Relaxed structures from a DFT study of K on Sb's site in Sb2Se3 (Pnma)

They can include metastable forms and reference structures, such as a clean host or a free molecule. Learned potentials proposed many of the starting structures, and made any amorphous part.

A periodic cell (KSb23Se36, charge -1, net moment 1 μB), relaxed in HSE06:
60
Lattice="0 0 -11.609 0 -11.9659 0 -12.0115 0 0" pbc="T T T"
Sb -4.292 -8.937 -11.183
Se -10.383 -8.738 -11.163
Sb -4.314 -4.968 -11.18
Se -10.408 -1.24 -11.187
Sb -4.288 -0.994 -11.173
Se -10.439 -4.992 -10.972
Se -6.657 -8.976 -10.141
Se -6.623 -4.986 -10.061
Se -6.658 -1.009 -10.143
Sb -11.622 -6.987 -9.782
Sb -11.615 -2.984 -9.774
K -0.16 -10.969 -9.613
Se -3.565 -10.96 -9.4
Se -3.485 -6.992 -9.388
Se -3.478 -2.964 -9.388
Se -9.458 -10.955 -7.97
Se -9.535 -7.007 -8.041
Se -9.531 -2.963 -8.049
Sb -5.6 -6.935 -7.801
Sb -5.593 -2.968 -7.799
Sb -5.651 -10.937 -7.725
Se -0.641 -8.948 -7.164
Se -0.672 -4.972 -7.249
Se -0.637 -1.009 -7.155
Se -4.448 -4.952 -6.455
Se -4.443 -8.951 -6.444
Se -4.442 -0.951 -6.439
Sb -10.231 -9.027 -6.293
Sb -10.338 -4.985 -6.269
Sb -10.218 -0.924 -6.315
Sb -1.719 -6.978 -5.357
Sb -1.678 -10.952 -5.311
Sb -1.723 -2.958 -5.337
Se -7.491 -7.043 -5.158
Se -7.487 -3.018 -5.164
Se -7.435 -11.015 -5.105
Se -11.331 -10.971 -4.252
Se -11.392 -6.936 -4.259
Se -11.397 -3.035 -4.232
Sb -6.308 -8.992 -3.784
Sb -6.424 -5.025 -3.757
Sb -6.298 -1.066 -3.791
Se -2.475 -8.936 -3.555
Se -2.543 -4.979 -3.55
Se -2.485 -1.016 -3.547
Se -8.462 -1.02 -2.25
Se -8.47 -8.979 -2.243
Se -8.572 -4.998 -2.248
Sb -0.397 -4.983 -2.087
Sb -0.362 -8.96 -1.928
Sb -0.351 -1.039 -1.941
Se -5.389 -10.974 -1.47
Se -5.377 -6.957 -1.477
Se -5.382 -3.027 -1.48
Se -1.623 -10.981 -0.752
Se -1.55 -6.978 -0.627
Se -1.548 -2.994 -0.626
Sb -7.739 -10.997 -0.423
Sb -7.779 -7.047 -0.439
Sb -7.784 -2.967 -0.449

A periodic cell (KSb23Se36, charge -2), relaxed in HSE06:
60
Lattice="0 0 -11.609 0 -11.9659 0 -12.0115 0 0" pbc="T T T"
Sb -4.291 -8.937 -11.183
Se -10.382 -8.755 -11.176
Sb -4.318 -4.97 -11.197
Se -10.388 -1.278 -11.204
Sb -4.285 -1 -11.183
Se -10.439 -5.017 -10.987
Se -6.66 -1.006 -10.15
Se -6.661 -8.972 -10.137
Se -6.63 -4.983 -10.075
Sb -11.555 -7.015 -9.737
Sb -11.557 -3.002 -9.747
K -0.118 -10.994 -9.629
Se -3.573 -10.959 -9.398
Se -3.498 -6.984 -9.388
Se -3.49 -2.965 -9.39
Se -9.452 -10.976 -7.951
Se -9.513 -7.005 -8.002
Se -9.514 -2.986 -8.022
Sb -5.618 -6.931 -7.814
Sb -5.608 -2.965 -7.81
Sb -5.672 -10.932 -7.741
Se -0.611 -8.952 -7.17
Se -0.639 -4.976 -7.237
Se -0.617 -1.016 -7.165
Se -4.46 -8.945 -6.462
Se -4.462 -4.947 -6.466
Se -4.46 -0.95 -6.453
Sb -10.206 -9.072 -6.268
Sb -10.207 -0.942 -6.285
Sb -10.316 -5.011 -6.214
Sb -1.717 -6.977 -5.369
Sb -1.725 -2.951 -5.354
Sb -1.683 -10.943 -5.326
Se -7.426 -11.006 -5.095
Se -7.491 -7.033 -5.143
Se -7.485 -3.01 -5.146
Se -11.342 -10.974 -4.282
Se -11.41 -6.939 -4.261
Se -11.421 -3.028 -4.241
Sb -6.293 -8.985 -3.78
Sb -6.281 -1.061 -3.789
Sb -6.417 -5.022 -3.748
Se -2.489 -8.938 -3.577
Se -2.559 -4.974 -3.568
Se -2.493 -0.997 -3.566
Se -8.452 -1.013 -2.253
Se -8.46 -8.98 -2.249
Se -8.569 -4.997 -2.247
Sb -0.422 -4.964 -2.085
Sb -0.366 -8.929 -1.93
Sb -0.355 -1.007 -1.946
Se -5.39 -10.966 -1.461
Se -5.391 -6.956 -1.464
Se -5.385 -3.019 -1.474
Se -1.636 -10.954 -0.744
Se -1.566 -6.965 -0.627
Se -1.558 -2.97 -0.636
Sb -7.75 -10.994 -0.425
Sb -7.809 -7.05 -0.43
Sb -7.804 -2.958 -0.437

A periodic cell (KSb23Se36), relaxed in DD-RSH-CAM:
60
Lattice="0 0 -11.609 0 -11.9659 0 -12.0115 0 0" pbc="T T T"
Sb -4.217 -8.935 -11.242
Sb -4.262 -4.944 -11.209
Se -10.413 -1.339 -11.183
Sb -4.303 -0.977 -11.248
Se -10.405 -5.132 -10.912
Se -10.151 -9.103 -10.467
Se -6.563 -8.946 -10.176
Se -6.607 -4.981 -10.124
Se -6.644 -1.002 -10.148
Sb -11.616 -3.088 -9.776
K -0.288 -11.187 -9.582
Sb -11.601 -7.037 -9.461
Se -3.549 -10.941 -9.443
Se -3.437 -6.963 -9.412
Se -3.469 -2.969 -9.419
Se -9.375 -10.291 -8.545
Se -9.576 -2.994 -7.986
Se -9.465 -6.864 -7.91
Sb -5.662 -10.899 -7.818
Sb -5.561 -6.922 -7.83
Sb -5.596 -2.955 -7.847
Se -0.635 -8.951 -7.217
Se -0.629 -4.983 -7.217
Se -0.763 -1.036 -7.143
Se -4.489 -0.929 -6.48
Se -4.475 -8.947 -6.436
Se -4.45 -4.928 -6.442
Sb -10.229 -8.92 -6.31
Sb -10.274 -4.967 -6.174
Sb -10.445 -1.189 -6.11
Sb -1.699 -6.943 -5.415
Sb -1.772 -11.009 -5.289
Sb -1.849 -2.981 -5.288
Se -7.593 -11.007 -5.232
Se -7.531 -7 -5.184
Se -7.532 -3.001 -5.19
Se -11.363 -7.003 -4.301
Se -11.387 -2.939 -4.33
Se -11.426 -10.972 -4.227
Sb -6.444 -9.013 -3.872
Sb -6.374 -1.014 -3.868
Sb -6.411 -4.994 -3.768
Se -2.53 -8.908 -3.559
Se -2.397 -4.986 -3.508
Se -2.517 -1.034 -3.518
Se -8.505 -0.979 -2.26
Se -8.553 -8.979 -2.215
Se -8.561 -4.989 -2.246
Sb -0.381 -9.042 -2.145
Sb -0.3 -5.046 -1.872
Sb -0.287 -1.016 -1.881
Se -5.362 -6.955 -1.553
Se -5.371 -10.951 -1.498
Se -5.371 -2.986 -1.545
Se -1.602 -10.984 -0.766
Se -1.388 -7.023 -0.551
Se -1.534 -3.039 -0.606
Sb -7.78 -2.943 -0.475
Sb -7.731 -10.96 -0.448
Sb -7.697 -6.982 -0.438

A periodic cell (KSb23Se36, charge -1, net moment 1 μB), relaxed in DD-RSH-CAM:
60
Lattice="0 0 -11.609 0 -11.9659 0 -12.0115 0 0" pbc="T T T"
Sb -4.285 -8.938 -11.183
Se -10.383 -8.746 -11.169
Sb -4.308 -4.969 -11.178
Se -10.406 -1.237 -11.192
Sb -4.282 -0.995 -11.173
Se -10.442 -4.994 -10.978
Se -6.659 -8.976 -10.134
Se -6.628 -4.986 -10.054
Se -6.66 -1.009 -10.136
Sb -11.631 -6.991 -9.783
Sb -11.626 -2.984 -9.774
K -0.157 -10.97 -9.611
Se -3.559 -10.96 -9.395
Se -3.478 -6.991 -9.381
Se -3.471 -2.966 -9.381
Se -9.523 -2.963 -8.055
Se -9.453 -10.954 -7.976
Se -9.527 -7.008 -8.046
Sb -5.61 -6.934 -7.796
Sb -5.602 -2.968 -7.795
Sb -5.664 -10.936 -7.722
Se -0.671 -4.97 -7.255
Se -0.642 -8.948 -7.167
Se -0.638 -1.008 -7.157
Se -4.442 -8.951 -6.437
Se -4.448 -4.95 -6.445
Se -4.441 -0.949 -6.431
Sb -10.226 -9.024 -6.289
Sb -10.329 -4.985 -6.27
Sb -10.212 -0.928 -6.311
Sb -1.726 -6.977 -5.36
Sb -1.685 -10.952 -5.313
Sb -1.73 -2.96 -5.339
Se -7.494 -7.045 -5.165
Se -7.489 -3.019 -5.172
Se -7.437 -11.017 -5.113
Se -11.39 -6.937 -4.258
Se -11.329 -10.972 -4.248
Se -11.395 -3.034 -4.229
Sb -6.299 -8.993 -3.788
Sb -6.418 -5.026 -3.759
Sb -6.288 -1.067 -3.795
Se -2.483 -8.934 -3.552
Se -2.545 -4.978 -3.544
Se -2.491 -1.015 -3.543
Se -8.476 -8.98 -2.25
Se -8.581 -4.998 -2.255
Se -8.468 -1.018 -2.258
Sb -0.386 -4.981 -2.089
Sb -0.355 -8.961 -1.929
Sb -0.343 -1.034 -1.941
Se -5.384 -10.973 -1.476
Se -5.375 -6.957 -1.484
Se -5.38 -3.028 -1.488
Se -1.625 -10.98 -0.745
Se -1.548 -6.978 -0.618
Se -1.547 -2.992 -0.618
Sb -7.744 -10.995 -0.425
Sb -7.787 -7.047 -0.439
Sb -7.791 -2.966 -0.45

A periodic cell (KSb23Se36, charge -2), relaxed in DD-RSH-CAM:
60
Lattice="0 0 -11.609 0 -11.9659 0 -12.0115 0 0" pbc="T T T"
Sb -4.283 -8.935 -11.188
Se -10.383 -8.753 -11.177
Sb -4.314 -4.973 -11.203
Se -10.389 -1.284 -11.208
Sb -4.277 -1.001 -11.188
Se -10.45 -5.019 -10.994
Se -6.657 -8.975 -10.122
Se -6.629 -4.982 -10.064
Se -6.654 -1.006 -10.136
Sb -11.573 -7.015 -9.732
Sb -11.574 -3.005 -9.742
K -0.111 -10.996 -9.628
Se -3.581 -10.958 -9.396
Se -3.503 -6.98 -9.38
Se -3.497 -2.97 -9.386
Se -9.444 -10.971 -7.957
Se -9.504 -7.013 -8.008
Se -9.507 -2.981 -8.027
Sb -5.63 -6.929 -7.799
Sb -5.618 -2.965 -7.794
Sb -5.688 -10.93 -7.73
Se -0.611 -8.953 -7.172
Se -0.646 -4.972 -7.24
Se -0.617 -1.015 -7.163
Se -4.46 -8.942 -6.454
Se -4.462 -4.947 -6.45
Se -4.46 -0.949 -6.443
Sb -10.199 -9.068 -6.261
Sb -10.199 -0.942 -6.28
Sb -10.308 -5.011 -6.225
Sb -1.722 -6.976 -5.367
Sb -1.692 -10.942 -5.328
Sb -1.733 -2.954 -5.349
Se -7.488 -3.008 -5.151
Se -7.427 -11.007 -5.103
Se -7.494 -7.037 -5.149
Se -11.341 -10.976 -4.278
Se -11.399 -6.939 -4.264
Se -11.41 -3.027 -4.248
Sb -6.28 -8.987 -3.79
Sb -6.41 -5.023 -3.756
Sb -6.266 -1.06 -3.8
Se -2.502 -8.936 -3.573
Se -2.571 -4.976 -3.562
Se -2.504 -0.994 -3.562
Se -8.456 -8.978 -2.256
Se -8.571 -4.997 -2.254
Se -8.448 -1.016 -2.262
Sb -0.412 -4.964 -2.092
Sb -0.346 -1.007 -1.951
Sb -0.357 -8.929 -1.934
Se -5.383 -10.964 -1.472
Se -5.395 -6.956 -1.482
Se -5.389 -3.02 -1.489
Se -1.634 -10.954 -0.742
Se -1.56 -6.963 -0.619
Se -1.55 -2.971 -0.626
Sb -7.753 -10.994 -0.428
Sb -7.814 -7.049 -0.427
Sb -7.809 -2.958 -0.433
